Computed values

Task: estimate the PET-MAD (a learned potential that was trained on r2SCAN), at its own relaxed structure and not DFT's result for fluorite-type SrF2.
Answer: atomic volume 16.2 Å3/atom
In experiments on SrF2 (Fm-3m), the volume is 15.54 Å³/atom (diffraction).

Q: What does PBE0, Reuss's bound, as under hydrostatic pressure give for delafossite CuCrO2?
A: The compression modulus is 163 GPa.
In the lab, it shows a bulk modulus of 156 GPa (3-layer polytype, powder, synchrotron XRD in diamond anvil cell).

Task: estimate the PBE result for cubic VN.
Answer: elastic modulus C33 608 GPa, elastic modulus C44 124 GPa and elastic modulus C66 124 GPa
When VN (Fm-3m) is measured, the C44 is 133 GPa (film, line-focus acoustic microscopy).

Q: What does r2SCAN0 give for LiGaO2 (space group Pna21) (remark: of the electrons alone, at long wavelengths)?
A: The refractive index (RI) is 1.70 and the refractive index anisotropy (Δn) is 0.0262.
When it is measured, the refractive index is 1.7477 (single crystal, at 500 nm, least principal value).

Q: What does r2SCAN0 give for delafossite CuGaO2 (space group R-3m)?
A: The enthalpy of formation is -1.59 eV atom⁻¹.

Task: estimate the PBE+U result for spinel CdCr2S4 (space group Fd-3m) (remark: of the electrons alone, at long wavelengths).
Answer: refractive index (RI) 3.01 and refractive index anisotropy (Δn) 0.000
Measurements on CdCr2S4 (Fd-3m) find a refractive index of 2.97 (spinel, at 1500 nm, 298 K, ellipsometry).

Task: estimate the optB88-vdW result for Ba-I.
Answer: atomic volume 58.9 Å3/atom
When Ba (Im-3m) is measured, the volume is 63.44 Å³/atom (300 K, diffraction).

Q: What does B3LYP give for Bi4GeTe7 (space group P-3m1) (remark: it relaxed far from the starting structure)?
A: The atomic volume is 51.3 Å3/atom.

Q: What does r2SCAN+rVV10 give for tetragonal WSi2?
A: The atomic volume is 13.3 Å3/atom.
In experiments on it, the volume is 13.48 Å³/atom (diffraction).

Q: What does revTPSS give for CeCu2Si2 (space group I4/mmm)?
A: The compression modulus is 132 GPa.
In the lab, CeCu2Si2 (I4/mmm) shows a bulk modulus of 110 GPa.

Task: estimate the HSE06 with spin-orbit coupling result for Li2PbGeS4 (space group I-42m) (geometry optimized with r2SCAN).
Answer: computed energy band gap 2.14 eV
Experiment gives it a band gap of 2.41 eV (tetragonal).

Q: What does revTPSS give for rock-salt CoO?
A: The atomic volume is 9.4 Å3/atom.
Measurements on it find a volume of 9.71 Å³/atom (diffraction).